Simulation summary

Cr2OSBr2 [Pmmn], P = 1.5 GPa by PBE0 → theoretical band gap E_g 2.84 eV
Ag3TaSSe3 [R3m], +1% biaxial strain in the (11-20) plane by DFT-HSE06 → theoretical band gap E_g 2.45 eV
Pd4Ag5 [Immm], +3% biaxial strain in the (100) plane by DFT-r2SCAN → theoretical band gap E_g 0.00 eV
KAlSeS [P-1], P-1 order with 43% unlike pairs by DFT-r2SCAN → theoretical band gap E_g 3.58 eV
RhPt2Cu4Ni [I4/mmm], -1.5% (001) biaxial strain by DFT-HSE06 → theoretical band gap E_g 0.00 eV
Bi2O2Se [I4/mmm], uniaxial strain ∥ [100]: -1.5% by r2SCAN0 → theoretical band gap E_g 2.05 eV
TlPbBr3 [Pnma] by GW (G0W0 from r2SCAN) → theoretical band gap E_g 3.50 eV
C14H8S6 [P21/c], at 2 GPa by vdW-DF-cx → theoretical band gap E_g 0.83 eV
calcite-type InBO3, uniaxial strain ∥ [1-100]: -1% by DFT-PBEsol → theoretical band gap E_g 2.90 eV [observed: unstrained InBO3 (calcite type, R-3c): band gap 5.3 eV (powder)]
Fr3HBr2 [P-3m1], fixed Fr3HCl2 cell by r2SCAN+SOC → theoretical band gap E_g 3.11 eV
NdHI2 [R3m] by HSE06+D3(BJ) (remark: not the ground state) → theoretical band gap E_g 0.00 eV
AgAu2Pb [Cmc21], -1.5% (100) biaxial strain by DFT-HSE06 → theoretical band gap E_g 0.00 eV
PbSn2S3 [P-3m1], fixed PbSn2Se3 cell by DFT-HSE06 → theoretical band gap E_g 0.46 eV
C6H6BFO2 [P21/c] by HSE06+D3 → theoretical band gap E_g 4.93 eV
CeZnMg [P63/mmc] by DFT-r2SCAN → theoretical band gap E_g 0.00 eV
Zr3TiN [Pm-3m] by N12 → theoretical band gap E_g 0.00 eV
LuAlH6 [R-3m], P = 8 GPa by DFT-PBEsol → theoretical band gap E_g 1.85 eV
CaTlInPbCl6 [R3], fixed CaTlInPbBr6 cell by optB88-vdW → theoretical band gap E_g 3.40 eV
Sc6AsN5 [P31m], -0.5% (0001) biaxial strain by DD-r2SCANH → theoretical band gap E_g 3.01 eV
C2N2Te3 [Pnma], under biaxial strain of +3.6% in the (100) plane, other dimensions fixed by HSE06+D3(BJ) → theoretical band gap E_g 2.42 eV
W2Mo2SeTe7 [Cm], +1% biaxial strain in the (100) plane by DFT-HSE06 → theoretical band gap E_g 1.02 eV
Ti4Se5S3 [Pm], on the lattice of Hf4Se5S3 by HSE06+D3(BJ) → theoretical band gap E_g 0.61 eV
MnPd2Ni [P4/mmm] by PBEsol+DMFT (remark: not the ground state) → theoretical band gap E_g 0.00 eV
GaAlPAs [Pmm2] by GLLB-SC → theoretical band gap E_g 2.16 eV
PbSe2 [Pnma] by DFT-HSE06 → theoretical band gap E_g 0.47 eV
Fr4MgP2 [R-3m] by r2SCAN+SOC → theoretical band gap E_g 0.43 eV
cubic Laves phase NpIr2 by DFT-PBEsol → theoretical band gap E_g 0.00 eV [observed: band gap 0 eV (a metal, no gap)]
Sc5RhPt4 [P4/mmm] by DFT-PBEsol → theoretical band gap E_g 0.00 eV
TiCoCu [I4mm], P = 7.5 GPa by LDA (VWN) → theoretical band gap E_g 0.00 eV
Nb2WVS8 [Cmmm] by DFT-PBEsol → theoretical band gap E_g 0.00 eV
ScTaS4 [P2/m] by HSE06+D3(BJ) → theoretical band gap E_g 0.44 eV
SO2 [Aea2], +1% uniaxial strain along [010] by evGW0@r2SCAN → theoretical band gap E_g 7.53 eV